Computed values

Y2MnZrS6 (space group R3) / PBEsol / conduction-band effective mass: 1.17 m0
TaMoS2Se2 (space group R3m) / r2SCAN+D3(BJ) / mean atomic volume: 19.7 Å³/atom
Pd3Si4 (space group C2/m) / r2SCAN / mean distance between the Pd site and its first-shell neighbors: 2.632 Å
HfSnS3Te (space group P3m1) / vdW-DF-C09 / electronic density of states near the Fermi level (within about 0.2 eV): 0.364 states/eV per atom
Bi2O2Te (space group I4/mmm), +2.4% biaxial strain in the (100) plane, other dimensions held / PET-OMAD-S (machine-learned potential) / elastic strain energy: 11.56 meV atom⁻¹ / average in-plane stress (tensile positive): 3.589 GPa
TiNi3Ge2 (space group P63/mmc) / OFR2 (remark: doubtful: it includes the strain energy of another functional's geometry) / formation energy: -0.44 eV/atom
Ni2SnSb (space group Amm2) / PET-OMat-S (machine-learned potential) / formation energy: -0.15 eV/atom
NbMoIr2Co4 (space group Amm2) / r2SCAN / crystallographic density D_x: 13.04 g/cm³ / average nearest-neighbor distance: 2.570 Å / cell length a: 4.232 Å / b-axis lattice constant: 5.331 Å / c-axis length: 9.133 Å / ⟨d⟩ from the Nb site to its 12 NNs: 2.647 Å
MnCoB2 (space group Pmc21), at 8 GPa / LDA / net spin moment: 0.10 μ_B/atom [expt.: Co0.5Mn0.5B (alloy, Pnma) at ambient pressure: saturation moment per atom 0.4245 μB (VSM)]
Al5PSb4 (space group I-4) / r2SCAN (remark: doubtful) / conduction-band effective mass: 0.34 m0
TiTa2Mo (space group Immm) / PBEsol (remark: without LO-TO splitting) / top zone-centre optical mode: 230 cm^-1
calcium thioaluminate (space group I422), -1.6% uniaxial strain along [100] / PET-OMAD-S (machine-learned potential) / elastic strain energy: 0.805 meV atom⁻¹ / σ_uniaxial (tensile > 0): -0.761 GPa
BSiSbN4 (space group R3) / N12 / calculated minimum direct band gap: 2.907 eV
silver tantalate (space group C2/m) / r2SCAN / mean atomic volume: 13.3 Å³/atom [expt.: AgTaO3 (R3c): volume 12.10 Å³/atom (diffraction)]
monoclinic aluminum niobate, +3% shear strain between [100] and [010] / PBEsol / calculated minimum direct band gap: 3.841 eV
NaSrSb (space group P63/mmc) / TPSSh / mean atomic volume: 32.1 Å³/atom
Mo2CrTiN4 (space group P-3m1) / HSE06 / second-order elastic constant C33: 792.8 GPa / second-order elastic constant C44: 226.0 GPa / Poisson's ratio (Voigt–Reuss–Hill average): 0.221 / polycrystalline P-wave velocity: 9.097 km/s / transverse elastic wave velocity in the polycrystal: 5.446 km/s / Debye temperature derived from elastic moduli: 852.5 K
Ti3Pt4Bi4 (space group I-42m), +2% biaxial strain in the (100) plane / HSE06 / calculated minimum direct band gap: 1.464 eV / elastic strain energy: 7.355 meV atom⁻¹ / average in-plane stress (tensile positive): 2.687 GPa
TiCoPtAl (space group Pmma) / PBEsol / electronic density of states near the Fermi level (within about 0.2 eV): 0.651 states/eV per atom
tin monosulfide (space group P21/m), -1.5% biaxial strain in the (010) plane / PBEsol / elastic strain energy: 2.835 meV atom⁻¹ / average in-plane stress (tensile positive): -1.183 GPa
Ni3Pd3InSn (space group Pm), +2% biaxial strain in the (010) plane / r2SCAN / distance from In to its farthest first-shell neighbor: 2.928 Å / out-of-plane strain ε_⊥ for the (010) orientation: -1.720 %
CaLaIr3Rh (space group R-3m) / HSE06 / electronic density of states near the Fermi level (within about 0.4 eV): 0.507 states/eV per atom
SrCaSiO4 (space group Cmcm) / MACE-MPA-0 (machine-learned potential) (remark: without LO-TO splitting) / top zone-centre optical mode: 779 cm^-1
TiMo2TaSi4 (space group Pmm2) / PET-OMAD-S (machine-learned potential) / formation energy: -0.40 eV/atom
Pd5Pt4 (space group C2/m) / r2SCAN / ⟨d⟩ from the Pt site to its 12 NNs: 2.774 Å
Hf3Pd2Al3 (space group P-62m), -1% uniaxial strain along [1-100] / r2SCAN-L / electronic density of states near the Fermi level (within about 0.2 eV): 0.562 states/eV per atom / elastic strain energy: 0.403 meV atom⁻¹ / σ_uniaxial (tensile > 0): -0.822 GPa
MnRuRhGa (space group R3m), at 6 GPa / HSE06 / calculated bandgap energy: 0.00 eV
C6H14Te5 (space group C2), at 3 GPa / r2SCAN+D3(BJ) (remark: doubtful) / directional harmonic mean hole mass ⟨1/m_h*⟩⁻¹: 1.359 m0
VReSe3Te (space group Pm), -3% biaxial strain in the (001) plane, other dimensions held / PBEsol+DMFT / largest long-lived d-shell local moment in the paramagnetic state: 0.139 Bohr magnetons / largest instantaneous d-shell magnetic moment: 1.782 Bohr magnetons / m*/m_band: 1.095
Sc2BiSbO8 (space group Cmmm) / SevenNet-0 (machine-learned potential) / formation energy: -2.17 eV/atom
copper zinc germanium sulfide (space group Ama2) / PET-OMat-S (machine-learned potential) / transverse elastic wave velocity in the polycrystal: 2.845 km/s / Debye temperature derived from elastic moduli: 354.2 K [expt.: Cu2ZnGeS4 (I-42m): Debye temperature 340 K (polycrystal, from elastic constants, from ultrasonic pulse-echo speeds of sound)]
Sr2ZrO2Se2 (space group I4/mmm) / PBEsol / ε(0): 32.1